DFT results

formula  symmetry  case  theory  V/N [Å3/atom]  experimental value
C10H8BCl2N2  P-1  at 1 GPa  r2SCAN+D3(BJ)-ATM  10.3  C10H8BCl2N2 (P-1) at ambient pressure: volume 11.18 Å³/atom (100 K, diffraction)
Ga3InP2Sb2  Cc  -  r2SCAN  25.8  -
Zn2NiSc3  P-3m1  at 9 GPa  r2SCAN  16.1  -
NiCu4  I4/mmm  -  PET-OMat-S (machine-learned potential)  11.5  -
rock salt indium arsenide  -  -  GFN1-xTB (tight binding)  19.5  InAs (F-43m): volume 27.79 Å³/atom (diffraction)
Mo3Ti4  C2/m  biaxial ε_∥ = +3%, (100) plane  SevenNet-l3i5 (machine-learned potential)  16.3  -
mercury sulfide  I-4m2  -  LDA  24.7  HgS (F-43m): volume 25.05 Å³/atom (diffraction)
Ir3SmB  Pm-3m  biaxial ε_∥ = +0.75%, (001) plane  r2SCAN  15.4  -
Bi3PtRh4La2  P-4m2  -  AM05  21.5  -
Al6AgCoRu2  Amm2  at 20 GPa  HSE06  12.4  -
La2Ni2O7  Fd-3m  -  PET-OMAD-S (machine-learned potential)  12.1  -
CoWTi4  Cmmm  -  EAM (force field)  16.4  -
In2AuNi2Pd  Cmmm  -  PET-OMat-S (machine-learned potential)  18.3  -
AsF4  P1  -  rev-vdW-DF2  14.1  -
SnAg  R-3m  -  PBEsol  21.1  -
Cu3Ni  P63/mmc  -  PBEsol  11.1  -
Rh3In4  R-3m  -  PET-OMat-S (machine-learned potential)  18.9  -
MgZnO2  P3m1  -1.5% uniaxial strain along [11-20]  r2SCAN  11.8  -
Ag3Ni4Co  P4mm  -  PBEsol  12.8  -
MoCo4Ni3  I4/mmm  at 6 GPa  PBEsol  10.6  -
In2Ni3  Fddd  -  r2SCAN  14.8  -
BiSbSe3  Cc  -  revTPSS  27.5  -
RuNiF6  P312  [1-100] axis strained uniaxially by -2%  r2SCAN  11.5  -
AgPd2PtMg4  R-3m  -  r2SCAN  16.1  -